With DFT (r2SCAN), we obtain for ScPdAs [F-43m] a calculated E_gap of 0.55 eV. With DFT (r2SCAN), we obtain for trigonal Eu1 Ga4 H4 Sr1 [P-3m1, no. 164] a calculated E_gap of 0.00 eV. Calculations on monoclinic Ge1 Lu2 O5 [C2/c, no. 15] with hybrid DFT (HSE06) yield a calculated E_gap of 5.49 eV. Calculations on rhombohedral N2 Na1 Ta1 [R-3m, no. 166] with hybrid DFT (HSE06) yield a calculated E_gap of 2.24 eV. Calculations on hexagonal yttrium chloride [P6_3/m, no. 176] with hybrid DFT (HSE06) yield a calculated E_gap of 5.37 eV. Calculations on half-Heusler LuAuSn with hybrid DFT (HSE06) yield a calculated E_gap of 0.13 eV. With hybrid DFT (HSE06), we obtain for orthorhombic Ba2 Lu2 S5 [Cmcm, no. 63] a calculated E_gap of 2.31 eV. Calculations on Na2LaBiS4 [C2] with r2SCAN+rVV10 yield a calculated E_gap of 1.63 eV. With DFT (r2SCAN), we obtain for rhombohedral As3 Lu2 Mg2 Ni12 [R-3m, no. 166] a calculated E_gap of 0.00 eV. Calculations on orthorhombic Fe2 Se4 Si1 [Pnma, no. 62] with DFT (r2SCAN) yield a calculated E_gap of 0.49 eV. In the lab, it shows a band gap of 0.66 eV (olivine-type orthorhombic, diffuse reflectance spectroscopy). Calculations on orthorhombic K2 Pt1 Te1 [Cmcm, no. 63] with hybrid DFT (HSE06) yield a calculated E_gap of 0.63 eV. With DFT-PBE, we obtain for TiMo4B15 [R3m] a calculated E_gap of 0.00 eV.